{"compound": "magnesite (magnesium carbonate)", "space_group": "R3̄c, No. 167", "experimental value": "shear modulus 67.93 GPa (calcite type, 298 K, Hill average of single-crystal stiffnesses, ultrasonic pulse), Young's modulus 169.7 GPa (magnesite), Poisson's ratio 0.247 (magnesite), C11 259 GPa (magnesite, 298 K), C12 82.9 GPa (Brillouin spectroscopy), C13 58.8 GPa (ultrasonic)", "method": "r2SCAN meta-GGA", "isotropic shear modulus [GPa]": 71.7, "orientation-averaged Young's modulus [GPa]": 179, "aggregate Poisson's ratio": 0.246, "second-order elastic constant C11 [GPa]": 268, "second-order elastic constant C12 [GPa]": 76.4, "second-order elastic constant C13 [GPa]": 60.8}
{"compound": "α-BIBO", "space_group": "C2, No. 5", "method": "HSEsol", "isotropic shear modulus [GPa]": 30.2, "orientation-averaged Young's modulus [GPa]": 75.6, "aggregate Poisson's ratio": 0.252, "second-order elastic constant C11 [GPa]": 209, "second-order elastic constant C12 [GPa]": 68.7, "second-order elastic constant C13 [GPa]": 66.7}